First-principles data

| Compound | Symmetry | Case | expt. | Functional | Remark | Result |
|---|---|---|---|---|---|---|
| Li4ZrS4 | I-42m | - | - | r2SCAN | - | volume 22 Å³/atom |
| gamma-MoC | P-6m2 | +2% biaxial strain in the (0001) plane, other dimensions held | - | TM | - | density of states within about 0.2 eV of the Fermi level 0.219 states/eV per atom; mean Fermi velocity 5.433 10⁵ m/s; energy relative to the unstrained cell 20.78 meV/atom; mean in-plane stress, positive in tension 15.59 GPa |
| ScTi2B6 | P6/mmm | lattice fixed to that of ScV2B6 | - | r2SCAN | - | density of states within about 0.2 eV of the Fermi level 0.169 states/eV per atom |
| Zn2AlBiO6 | R3 | -2% (11-20) biaxial strain | - | r2SCAN | - | energy relative to the unstrained cell 7.769 meV/atom; mean in-plane stress, positive in tension -5.939 GPa |
| Al5C3N | P63mc | +1.5% (10-10) biaxial strain | unstrained Al5C3N (alloy, P63/mmc): band gap 2.2 eV | evGW0@r2SCAN | - | calculated band gap 1.5 eV |
| LiAlTe2 | I4/mcm | - | - | PBEsol | - | electron effective mass 0.28 m_e |
| LaGa4 | I4/mmm | - | - | r2SCAN | - | calculated band gap 0.0 eV |
| MoPt2-type VNi2 | - | - | volume 11.57 Å³/atom (diffraction) | r2SCAN | - | volume 11 Å³/atom |
| ordered Mg0.25Cd0.5Hg0.25Te | P-42m | - | - | LDA | - | highest zone-centre vibration of the computed cell 261.5 cm⁻¹; energy of mixing from MgCd3Te4 and MgHg3Te4 in the P-43m structure 1.706 meV/atom |
| delta-HfN | - | +1.2% [111] uniaxial strain | unstrained HfN (Fm-3m): band gap 0 eV (a metal, no gap) | HISS+SOC | - | calculated band gap 0.0 eV |
| BaMgC4 | Cmmm | - | - | r2SCAN | - | lowest optical phonon at the zone centre (negative if imaginary) -239.1 cm⁻¹; mean electronic relative permittivity 3.356; long-wavelength refractive index (mean over directions) 1.832 |
| ScVO4 | P2/c | - | - | LDA+U | doubtful: it includes the strain energy of another functional's geometry | energy relative to the I41/amd structure -29.63 meV/atom |
| Sr2CuInO3Te | P4/nmm | - | - | GW (G₀W₀@r2SCAN) | - | calculated smallest direct gap 1.091 eV |
| Y3Sc5O4 | C2 | - | - | HSE06 | - | volume 17 Å³/atom |
| ordered Zn0.8Hg0.2Se0.2Te0.8 | I-4 | - | - | Stillinger-Weber (force field) | - | elastic constant C44 27.88 GPa; Poisson's ratio (Hill average) 0.330; longitudinal speed of sound in a polycrystal 3.876 km/s; transverse speed of sound in a polycrystal 1.954 km/s; elastic Debye temperature 214.5 K |
| HfMoSi | P-62m | - | - | HSE06 | - | bulk modulus 195 GPa |